Benchmark for Li2NiO2 (P-3m1)

Lattice constant c. Calculations give 5.024 Å with HSE and 5 Å with r²SCAN. Experiment gives 5.07 Å (powder neutron diffraction).

Lattice constant a. Calculations give 3.087 Å with HSE and 3.089 Å with r²SCAN. In the lab it is 3.095 Å (powder neutron diffraction).